Benchmark for C10H12N2 (Cc)

### Volume
| source | value | notes |
|---|---|---|
| rVV10 | 8.593 Å³/atom | calculated |
| r²SCAN+D3(BJ) | 8.505 Å³/atom | calculated |
| r²SCAN+rVV10 | 8.47 Å³/atom | calculated |
| SCAN+rVV10 | 8.316 Å³/atom | calculated |
| measured | 8.86 Å³/atom | 100 K, diffraction |